DFT results

When YNi<sub>4</sub>Si (space group No. 65) is calculated with MACE-MPA-0 (machine-learned potential), the lowest zone-center optical phonon frequency (negative if imaginary) is 96.25 cm^-1.
We ran PBEsol+SOC on Sc3CoAl4 (space group Im-3m) (remark: doubtful: it includes the strain energy of another functional's geometry) and found that its mixing energy relative to ScAl and CoAl in the Pm-3m structure is 255.1 meV atom⁻¹.
We ran DFT (r2SCAN) on TiNbMo<sub>4</sub> (space group No. 164) and found that its calculated band gap is 0.00 eV.
We ran hybrid DFT (HSE06) on NbPt6Ga (space group P4/mmm) and found that its mean density of states in a window of roughly ±0.2 eV centred on E<sub>F</sub> is 0.146 states/eV per atom.
We ran MACE-MPA-0 (machine-learned potential) on Hf<sub>2</sub>Pb (space group No. 63) and found that its cell volume per atom is 22.6 Å³/atom.
When Al2NP (space group P3m1) is calculated with DFT (r2SCAN), the lowest zone-center optical phonon frequency (negative if imaginary) is 88.50 cm^-1.
When CdI2-type hafnium disulphide is calculated with r2SCAN+D3(BJ), the lowest zone-center optical phonon frequency (negative if imaginary) is 159.4 cm^-1, the orientation-averaged phonon thermal conductivity at 300 K is 13.31 W/(m K), the lattice thermal conductivity κ<sub>⊥</sub> (normal to c) at 300 K is 18.49 W/(m K) and the isotopically pure lattice thermal conductivity κ<sub>pure</sub> at 300 K, averaged over x, y and z is 13.41 W/(m K).
We ran DFT (r2SCAN) on TaCu2In (space group Fm-3m) (+1% biaxial strain in the (110) plane) and found that its density is 11.39 g cm⁻³, its average distance from each atom to its closest neighbor is 2.696 Å, its shortest Cu nearest-neighbour distance is 2.696 Å, its maximum distance from Cu to its first-shell neighbors is 2.735 Å and its lattice strain Δd/d<sub>0</sub> of the (110) planes is -0.989 %.
Measurements on CoSi2 (Fm-3m) find a formation enthalpy of -24.6 kcal/mol (298 K). When cobalt disilicide (space group No. 123) is calculated with DFT (r2SCAN), the ΔE<sub>f</sub> is -0.25 eV per atom.
When HgSnF<sub>6</sub> (space group No. 148) is calculated with AM05 (remark: without LO-TO splitting), the highest Γ-point phonon frequency is 552 cm^-1.
We ran DFT (r2SCAN) on AgCuN<sub>2</sub> (space group No. 12) and found that its cell volume per atom is 11.4 Å³/atom.
We ran rSCAN on Si<sub>3</sub>Ge<sub>5</sub> (space group No. 160) and found that its calculated band gap is 0.62 eV.
When RbNaTeI<sub>6</sub> (space group No. 149) is calculated with DFT (r2SCAN), the average high-frequency dielectric constant is 3.907 and the static refractive index n(0) averaged over directions is 1.977.
When CdS (F-43m) is measured, the highest zone-centre phonon is 246 cm⁻¹ (film, 4.1 nm, 100 K, in situ resonant Raman). We ran PET-OMAD-S (machine-learned potential) on rock-salt cadmium(II) sulfide (uniaxial ε_[001] = +4.5%, ε<sub>⊥</sub> = 0) (remark: without LO-TO splitting) and found that its highest Γ-point phonon frequency is 149 cm^-1.
We ran DFT (PBEsol) on Sc<sub>2</sub>ZrO (space group No. 194) and found that its lowest zone-center optical phonon frequency (negative if imaginary) is 45.36 cm^-1, its phonon-limited in-plane resistivity ρ<sub>ab</sub> at 300 K is 70.17 micro-ohm cm, its c-axis electron-phonon resistivity at 300 K is 76.75 micro-ohm cm, its electron-phonon coupling parameter is 0.535 and its electron mean free path (EMFP) at 300 K is 2.928 nm.
We ran AM05 on Sc<sub>3</sub>Co<sub>6</sub>AlIn<sub>2</sub> (space group No. 12) and found that its mean density of states in a window of roughly ±0.4 eV centred on E<sub>F</sub> is 0.525 states/eV per atom.
We ran EAM (force field) on TaAu (space group No. 129) (+2.4% uniaxial strain parallel to [100]) (remark: without LO-TO splitting) and found that its highest Γ-point phonon frequency is 138 cm^-1.
We ran DFT (LDA) on Sc<sub>2</sub>GaN<sub>3</sub> (space group No. 15) and found that its cell volume per atom is 10.5 Å³/atom.
When Na<sub>2</sub>YAuI<sub>5</sub>Br (space group No. 1) is calculated with DFT (PBEsol) (remark: without LO-TO splitting), the highest Γ-point phonon frequency is 194 cm^-1.
We ran hybrid DFT (HSE06) on Rb<sub>3</sub>TeF (space group No. 221) and found that its calculated band gap is 2.97 eV.
We ran DFT (PBEsol) on Pt<sub>2</sub>Cu<sub>5</sub>Ni (space group No. 139) (ε<sub>biax</sub> = -1% in the (100) plane) and found that its lowest zone-center optical phonon frequency (negative if imaginary) is 67.56 cm^-1.
When TiSn<sub>2</sub>S<sub>3</sub>Se<sub>3</sub> (space group No. 156) is calculated with B1WC, the calculated band gap is 1.01 eV.
We ran DFT (LDA) on Ca2Zn3SSe4 (space group R3m) and found that its orientationally averaged effective hole mass (harmonic average) is 0.489 m_e.
We ran DFT (r2SCAN) on Mg3ZnSe4 (space group Amm2) (+2% biaxial strain in the (010) plane, other dimensions held) and found that its total energy per atom referenced to zero strain is 7.414 meV atom⁻¹ and its average in-plane normal stress (+ tensile, − compressive) is 2.147 GPa.
When AgBSe<sub>2</sub> (space group No. 122) is calculated with PET-MAD-S 1.6 (machine-learned potential) (remark: doubtful: the cell is unstable against strain in DFT), the elastic stiffness constant C<sub>11</sub> is 109.1 GPa, the elastic stiffness constant C<sub>12</sub> is 61.16 GPa, the elastic stiffness constant C<sub>13</sub> is 61.29 GPa, the elastic stiffness constant C<sub>33</sub> is 76.53 GPa and the elastic stiffness constant C<sub>44</sub> is -5.98 GPa.
When Al2TeSe4 (space group I4/m) (at 0.5 GPa) is calculated with hybrid DFT (HSE06), the calculated band gap is 2.22 eV.
When GaAl5N5P (space group P3m1) (+1% biaxial strain in the (0001) plane) is calculated with DFT (PBEsol), the lattice parameter a is 3.242 Å, the c is 15.76 Å, the density is 3.539 g cm⁻³, the average distance from each atom to its closest neighbor is 1.945 Å, the shortest P nearest-neighbour distance is 2.211 Å and the maximum distance from P to its first-shell neighbors is 2.385 Å.
When Ag2Zn (space group I4/mmm) (-1.2% biaxial strain in the (100) plane) is calculated with HSE12s, the lowest zone-center optical phonon frequency (negative if imaginary) is 89.25 cm^-1.
We ran LDA+U on Sc<sub>3</sub>VO<sub>4</sub>Cl<sub>4</sub> (space group No. 42) and found that its highest spin moment of any atom is 1.920 Bohr magnetons.
We ran PBEsol+DMFT on dititanium carbide (space group No. 162) (fixed W<sub>2</sub>C cell) and found that its maximum long-time d-shell magnetic moment in the paramagnetic phase is 0.157 Bohr magnetons, its largest equal-time local magnetic moment of any d shell is 1.578 Bohr magnetons and its quasiparticle mass enhancement is 1.181.
We ran hybrid DFT (HSE06) on B<sub>2</sub>PAs (space group No. 115) and found that its calculated direct gap E<sub>g</sub>,dir is 2.019 eV.
When Cu2ZnSiS4 (space group Pc) (+2.4% biaxial strain in the (100) plane, other dimensions held) is calculated with SevenNet-l3i5 (machine-learned potential), the total energy per atom referenced to zero strain is 10.47 meV atom⁻¹ and the average in-plane normal stress (+ tensile, − compressive) is 3.612 GPa.